crystal & symmetry & case & theory & remark & result & measured \\
\hline
monoclinic Tl4O3 & P2_1/m, No. 11 & free-standing 2D crystal, 1 layer & LDA & - & average electron effective mass 0.27 m_0 & - \\
trigonal ZnCuMgO3 (11-20) surface & P3m1, No. 156 & 4.8 Å film & PBEsol & - & ⟨dNN⟩ 1.868 Å; slab thickness d between the centres of the outermost atoms 3.232 Å; shortest nearest-neighbor distance 1.812 Å & - \\
rhombohedral chromium silicon tritelluride (CrSiTe3) & R-3, No. 148 & free-standing 2D crystal, 2 layers & PBE+D3(BJ) & - & orientationally averaged effective hole mass (harmonic average) 0.289 m_0; largest atomic spin magnetic moment 3.026 μB & - \\
cubic Sn4Au3CuMg4 & P-43m, No. 215 & - & PET-MAD-S 1.6 (machine-learned potential) & - & G_VRH 35.01 GPa; VRH-averaged elastic modulus E 90.06 GPa; largest normal-mode wavenumber at the simulation cell's Brillouin-zone center 248.8 1/cm; mixing enthalpy with respect to F-43m MgCuSn and F-43m MgAuSn 1.412 meV/atom; Poisson's ratio (Voigt–Reuss–Hill average) 0.286; vL (polycrystal) 3.859 km s⁻¹ & - \\
orthorhombic lead(II) sulfite (PbSO3) & Pnma, No. 62 & (001) surface, 13.5 Å film & LDA & doubtful: it includes the strain energy of another functional's geometry & E_surf 0.38 J/m2 & - \\
diamond-cubic germanium & Fd-3m, No. 227 & - & r2SCAN+rVV10 & - & volume 22.8 Å3/atom & volume = 22.63 Å³/atom (diffraction) \\
MgZn2O3 & Cmc21 & (010) surface, 17.0 Å film & PBE & - & ionization potential (IP) 6.22 eV & - \\
rhombohedral AlInCdO4 (11-20) surface & R3m, No. 160 & 8.4 Å film & PBE & - & ionization potential (IP) 5.83 eV & - \\
rhombohedral InSbTe3 & R3m, No. 160 & free-standing 2D crystal, 1 layer & PBEsol+D3(BJ) & doubtful & ionization potential (IP) 5.21 eV & - \\
trigonal AlGa2P2As & P3m1, No. 156 & - & PBEsol & - & calculated bandgap energy 1.38 eV & - \\
β-tin(IV) nitride & - & - & HSE06 & - & calculated largest eigenvalue gap in the neighborhood of the Fermi level 1.064 eV; calculated gap between the highest occupied and lowest unoccupied levels 1.064 eV & Sn3N4 (γ, spinel, Fd-3m): band gap = 1.55 eV \\
monoclinic GaIn2PAs2 (010) surface & Cm, No. 8 & 6.2 Å film & PBE0@PBE & - & calculated Eg (direct) 2.167 eV & - \\
monoclinic Al2TaTi & C2/m, No. 12 & neutral vacant Ti site (next to 8 Al, 2 Ta and 2 Ti), 36-atom cell & AM05 & - & DOS near EF (about ±0.4 eV) 0.658 states/eV per atom & - \\
AlIn3PAs3 & Amm2 & - & r2SCAN & doubtful: it includes the strain energy of another functional's geometry & mixing enthalpy with respect to Amm2 In4PAs3 and Amm2 Al4PAs3 10.43 meV/atom & - \\
orthorhombic Pb3S2Se & Immm, No. 71 & - & MACE-MPA-0 (machine-learned potential) & - & volume 28.3 Å3/atom & - \\
rhombohedral GaInS3 (10-10) surface & R32, No. 155 & 5.5 Å film & PBEsol & - & calculated bandgap energy 1.95 eV & bulk GaInS3 (P61): band gap = 2.73 eV (imaging spectroscopic ellipsometry) \\
orthorhombic Pb2OFCl (110) surface & Cmme, No. 67 & 10.6 Å film & HSE06 & - & calculated bandgap energy 3.75 eV & - \\
hexagonal AgMo2KC2 & P-6m2, No. 187 & neutral vacant C site, 24-atom cell, from the pure elements & PBE & - & formation energy E_f 0.94 eV & - \\
TaNbC & P3m1 & - & PET-OMat-S (machine-learned potential) & - & volume 14.1 Å3/atom & - \\
inverse spinel magnesium orthostannate & Imma, No. 74 & Al-for-Sn substitution, 1 in 4 & PBE & - & calculated largest eigenvalue gap in the neighborhood of the Fermi level 2.737 eV; calculated gap between the highest occupied and lowest unoccupied levels 0.000 eV & - \\
Sn2S3Se & P3m1 & Al substituting for Sn (next to 3 S and 3 Se), 12.5% Al & revPBE+D3(BJ) & - & calculated largest eigenvalue gap in the neighborhood of the Fermi level 0.315 eV; calculated gap between the highest occupied and lowest unoccupied levels 0.000 eV & - \\
TaNb4N5 & Amm2 & - & PBEsol & - & DOS near EF (about ±0.4 eV) 0.146 states/eV per atom & - \\
trigonal HfCu2P2 & P-3m1, No. 164 & Te-for-P substitution, 1 in 12 & PBEsol & - & cell length a 3.793 Å; lattice parameter c 6.160 Å; avg. dopant–NN distance (7 neighbors) 2.788 Å; ΔV/V (per-atom volumes) 3.361 % & - \\
TlBi2 & P6/mmm & (11-20) surface, 11.5 Å film & PET-OMAD-S (machine-learned potential) & - & E_surf 0.30 J/m2 & - \\